Computed values

* ordered MgSn0.5Si0.5As2 in C2, monoclinic, (110) biaxial strain, ε_∥ = -3%: PBEsol lattice constant a 8.229 Å, lattice constant b 10.96 Å, lattice constant c 5.997 Å
* Bi2InSbS2Te4, Mg substituting for Bi (MgBi) (site 2 of 2) in a sheet, substituted fraction x = 1/4: r²SCAN lattice constant a 4.264 Å, lattice constant b 7.213 Å, height between the outermost atoms 6.981 Å, mean distance from the doped site to its 6 nearest neighbours 2.914 Å, change in area per atom -0.931 %
* ordered In0.5Ga0.5S in R3m, rhombohedral: PBE+D3(BJ) lattice constant a 3.724 Å, lattice constant c 23.70 Å
* ThTi2O6 in C2/c, In substituting for Ti, 12.5% In: r²SCAN lattice constant a 10.86 Å, lattice constant b 8.649 Å, lattice constant c 5.249 Å, mean distance from the doped site to its 6 nearest neighbours 2.129 Å, change in volume per atom 1.658 %
* HgCd2S2Se in P3m1, In substituting for Cd (next to 1 S and 3 Se), 1 in 8: PBEsol lattice constant a 4.209 Å, lattice constant c 10.31 Å, mean distance from the doped site to its 4 nearest neighbours 2.586 Å, change in volume per atom 1.342 %
* magnesiochromite (magnesium chromite): r²SCAN (remark: not the ground state) lattice constant a 8.358 Å; vs experiment: a = 8.329 Å (293 K, diffraction)
* Pb4SnS5 in Immm, orthorhombic: r²SCAN lattice constant a 4.201 Å, lattice constant b 5.945 Å, lattice constant c 21.01 Å
* GeSiO4 in Cmmm: PBEsol lattice constant a 6.084 Å, lattice constant b 6.140 Å, lattice constant c 2.795 Å, density 5.239 g/cm³, mean distance to the nearest neighbour 1.815 Å, shortest distance between two atoms 1.805 Å